First-principles data

Sc3InN4 (space group C2/m), -1.5% biaxial strain in the (001) plane | PET-OMAD-S+D3(BJ) (machine-learned potential) | elastic strain energy 7.055 meV atom⁻¹ | average in-plane stress (tensile positive) -6.885 GPa
WMoS4, two-dimensional crystal | HSE06 hybrid DFT | conduction band minimum below the vacuum level 3.77 eV
LaYAl2O6 (space group I-42m), at 3 GPa | GGA-PBEsol | relative change in volume ΔV/V0 -1.407 %
stishovite (silicon dioxide) | r2SCAN meta-GGA | V/N 7.8 A^3/atom; vs observed: volume = 7.76 Å³/atom (diffraction)
PtNiSn (space group P63/mmc), at 10 GPa | GGA-PBEsol | V/N 14.3 A^3/atom
zincblende gallium bismuthide | rSCAN | V/N 32.0 A^3/atom
Ge3Si3N8 (space group C2), +1.6% biaxial strain in the (001) plane | GGA-PBEsol | electron effective mass 0.35 mₑ
PdSb4 (space group Ccce) | r2SCAN meta-GGA | N(E) within ~0.2 eV of EF 0.597 states/eV per atom
α-tungsten monoboride (space group I41/amd), -1.5% uniaxial strain along [001] | r2SCAN meta-GGA | V/N 10.3 A^3/atom; vs observed: unstrained WB (I41/amd): volume = 10.27 Å³/atom (diffraction)
Al3B5N8 (space group Cm), -2% uniaxial strain along [100] | PET-OMat-S (machine-learned potential) | elastic strain energy 5.019 meV atom⁻¹ | uniaxial stress (tension positive) -10.31 GPa
zincblende gallium(III) nitride (space group F-43m) | PET-OMat-S (machine-learned potential) | B0 166 GPa; vs observed: GaN (hexagonal, P63mc): bulk modulus = 210 GPa (Voigt average of measured single-crystal stiffnesses)
ZrTi4N5 (space group R-3m) | DFT-LDA | N(E) within ~0.2 eV of EF 0.416 states/eV per atom
Hg2Sb2Te5 (space group P-3m1) | PBE+D3(BJ) | formation enthalpy -0.10 eV/atom
MgBeO2 (space group P3m1), +1.5% uniaxial strain along [1-100] | GGA-PBEsol | static εr 11.3
HfSnSe3Te (space group Cm), +3% biaxial strain in the (100) plane | PBE+D3(BJ) | N(E) within ~0.2 eV of EF 0.422 states/eV per atom | average in-plane stress (tensile positive) 2.370 GPa
HfMoN2 (space group C2/m) | LAK | N(E) within ~0.4 eV of EF 0.306 states/eV per atom